DFT results

Q: What does r²SCAN+rVV10 give for ZrTiGeSe$_{6}$ (space group R3)?
A: The density is 5.290 g/cm^3, the mean nearest-neighbour distance is 2.579 Å, the cell parameter a is 6.371 Å, the cell length c is 18.36 Å and the average Ge-site bond length (6 nearest neighbors) is 2.577 Å.

Task: estimate the PBEsol result for α-GeTe (space group R3m) (applied [11$\bar{2}$0]–[1$\bar{1}$00] shear of +1.8%).
Answer: calculated bandgap energy 0.24 eV
In experiments on unstrained GeTe (distorted rock salt, R3m), the band gap is 0.6 eV.

Q: What does HSE06 give for Cs2NaInCl6 (space group Fm-3m)?
A: The calculated bandgap energy is 4.54 eV.
Experimentally, Cs2NaInCl6 (Fm-3m) has an optical gap of 4.9 eV (powder, UV-vis absorption).

Task: estimate the AM05 result for Sc$_{2}$Te$_{3}$ (space group R$\bar{3}$c) (remark: doubtful: the gap is so narrow that the bands may be inverted).
Answer: harmonic average of the effective mass of holes over crystal directions 0.116 m0

Q: What does HSE06 give for ordered Hg$_{0.4}$Zn$_{0.6}$S (space group R3m) (under uniaxial strain of +2% in the [11$\bar{2}$0] direction, other dimensions fixed)?
A: The softest optical mode frequency at q = 0 (negative if unstable) is 25.70 cm^-1.

Q: What does PBEsol give for IrNiSc$_{2}$ (space group Cmmm) (remark: doubtful: it relaxed to a cell whose proportions differ from the given one's by over 8%)?
A: The cell volume per atom is 15.8 Å^3/atom.

Q: What does HSE06 give for AlCuCl$_{4}$ (space group I$\bar{4}$)?
A: The E$_{f}$ is -1.34 eV/atom.

Q: What does r²SCAN+D3(BJ) give for CaAg$_{4}$P$_{2}$ (space group R$\bar{3}$m)?
A: The DOS near E$_{F}$ (about ±0.2 eV) is 0.079 states/eV per atom.

Q: What does r2SCAN give for Ga3PSb2 (space group Imm2)?
A: The density is 5.214 g/cm^3, the mean nearest-neighbour distance is 2.464 Å, the cell parameter a is 4.183 Å, the unit-cell parameter b is 12.52 Å, the cell length c is 5.884 Å and the average Ga-site bond length (4 nearest neighbors) is 2.559 Å.

Task: estimate the HSE06 result for ZrHfCO (space group R3m).
Answer: calculated bandgap energy 0.00 eV

Task: estimate the LDA result for NaBiF4 (space group I41/amd) (remark: doubtful: it includes the strain energy of another functional's geometry).
Answer: E$_{f}$ -2.74 eV/atom

Task: estimate the HSE06 result for AuRb$_{2}$H$_{5}$ (space group I4mm) (+3.6% (001) biaxial strain).
Answer: cell parameter a 6.214 Å, cell length c 8.750 Å, density 3.666 g/cm^3, mean nearest-neighbour distance 2.041 Å, shortest center-to-vertex distance in the Rb coordination polyhedron 3.109 Å and maximum distance from Rb to its first-shell neighbors 3.196 Å

Q: What does LDA (VWN) give for C40 VSi$_{2}$ (space group P6$_{2}$22) (applied [11$\bar{2}$0]–[1$\bar{1}$00] shear of +1.5%)?
A: The DOS near E$_{F}$ (about ±0.2 eV) is 0.583 states/eV per atom.

Task: estimate the HSE06 result for SrBaGeSe$_{4}$ (space group Pm).
Answer: calculated bandgap energy 2.34 eV

Q: What does r2SCAN give for CuPt$_{2}$ (space group C2/c) (lattice parameters set to Al$_{2}$Cu values)?
A: The electron-phonon interaction constant lambda is 0.550 and the electron mean free path λ (300 K) is 4.505 nm.

Task: estimate the LDA result for Sn$_{3}$TeSe$_{5}$ (space group R3) (+1.5% (0001) biaxial strain).
Answer: cell volume per atom 25.8 Å^3/atom